Within SevenNet-0 (machine-learned potential), V₆GeAl (space group Pm3̄) is found to have a formation energy per atom of -0.24 eV atom⁻¹.
Within GGA-PBEsol, D022-Ga₃Ti (+1.6% (100) biaxial strain) is found to have a V/N of 15.5 Å3/atom. In experiments on unstrained Ga3Ti (I4/mmm), the volume is 15.75 Å³/atom (diffraction).
Within GGA-PBEsol, WNbCSi (space group R3m) (+1.2% biaxial strain in the (0001) plane) is found to have a computed energy gap of 0.00 eV.
Within GGA-PBE, a sheet of ZrPtS2Se2 (+0.8% biaxial strain in its plane) is found to have a hole effective mass (harmonic mean over directions) of 0.807 m₀, an E_strained − E_unstrained of 1.110 meV per atom and an average in-plane stress (tensile positive) of 0.628 N/m.